Computed values

When CoZn2Cs3F9 (No. 166) is calculated with r²SCAN+U, the E(VB) − E(VB−1) in the spin channel of the valence-band maximum is 0.00 eV and the energy distance to the opposite-spin VBM is 0.76 eV.
We ran r²SCAN on BeCu (No. 221) and found that its volume is 10 Å^3/atom. Experiment gives BeCu (Pm-3m) a volume of 9.82 Å³/atom (diffraction).